Simulation summary

ZrSnO$_4$ (P-3m1) (+1.5% biaxial strain in the (0001) plane) was studied in PET-OMat-S+D3(BJ) (machine-learned potential), where its energy relative to the unstrained cell equals 7.279 meV/atom and its mean in-plane stress, positive in tension equals 5.548 GPa. An isolated sheet of BiSbSeTe$_2$ was studied in DFT (PBE), where its lattice constant a equals 4.293 Å, its mean distance to the nearest neighbour equals 3.003 Å and its height between the outermost atoms equals 7.359 Å. Within r2SCAN meta-GGA, LaYTa$_2$O$_8$ (C2) (remark: doubtful) is found to have a mean electron mass of 1.34 m_e. In$_2$Ga$_5$As$_7$ (Cm) (Cm order with 48% unlike pairs) was studied in PET-MAD-S 1.6 (machine-learned potential), where its shear modulus (Hill average) equals 35.62 GPa and its Young's modulus (Hill average) equals 89.13 GPa. Measurements on Hf0.5Zr0.5O2 (alloy, Pca21) find a static permittivity of 36 (10 nm film, 1 kHz, zero bias, oxygen-rich (10 s ozone dose), ferroelectric, small-signal capacitance). ordered Hf$_{0.5}$Zr$_{0.5}$O$_2$ (P-4m2) (+2.4% shear strain between [001] and [110]) was studied in DFT (PBEsol), where its static permittivity equals 52.2. When unstrained CdGa2S4 (I-4) is measured, the electron mass is 0.19 m_e (single crystal, in the basal plane, 10 K, analysis of measured exciton spectra). CdGa$_2$S$_4$ (Fd-3m) (on the lattice of CdIn2S4) was studied in SCAN, where its mean electron mass equals 0.09 m_e. Experiment gives Ta (Im-3m) a shear modulus of 69 GPa (bcc (A2)), a Young's modulus of 185 GPa (bcc, 293 K), a C11 of 261 GPa (bcc, single crystal, 300 K, adiabatic) and a C12 of 157.4 GPa (single crystal, 300 K). Ta (Im-3m) was studied in WC, where its density of states within about 0.2 eV of the Fermi level equals 1.321 states/eV per atom, its mean Fermi velocity equals 6.074 10⁵ m/s, its shear modulus (Hill average) equals 69.87 GPa, its Young's modulus (Hill average) equals 188.5 GPa, its elastic constant C11 equals 285.6 GPa and its elastic constant C12 equals 168.7 GPa. Within SevenNet-0 (machine-learned potential), LuYAl2O6 (P4/mmm) is found to have a volume of 10.1 Å³/atom. Within PBE+D3(BJ), NaIn (Fd-3m) is found to have an energy of formation of -0.18 eV/atom. A sheet of W2MoS3Se3 (+1.2% uniaxial strain in its plane, at right angles to a shortest lattice vector) was studied in DFT (PBEsol) (remark: doubtful), where its ionization energy equals 5.37 eV. Mg3ZnO4 (R-3m) was studied in DFT (PBEsol), where its elastic constant C33 equals 333.2 GPa and its elastic constant C44 equals 86.94 GPa. Within DFT (PBEsol), AgH$_2$N (I-4) is found to have a volume of 10.9 Å³/atom. Within DFT (PBEsol), YInN2 (P-4m2) is found to have a density of 5.779 g/cm³, a mean distance to the nearest neighbour of 2.202 Å, a lattice constant a of 3.653 Å, a lattice constant c of 4.989 Å and a mean distance from the In site to its 4 nearest neighbours of 2.192 Å. Within r2SCAN meta-GGA, HfSnO4 (P21/m) (remark: doubtful) is found to have a hole mass (harmonic mean over directions) of 4.330 m_e. Within DFT (PBEsol), Pt$_2$CuAl (P4/mmm) (+3.6% uniaxial strain along [001], other dimensions held) is found to have a density of states within about 0.2 eV of the Fermi level of 0.222 states/eV per atom, an energy relative to the unstrained cell of 14.16 meV/atom and a uniaxial stress, positive in tension of 9.203 GPa. Fe$_6$Co$_6$PtNi (P4mm) (+0.5% biaxial strain in the (100) plane) was studied in DFT (PBE), where its volume equals 11.8 Å³/atom.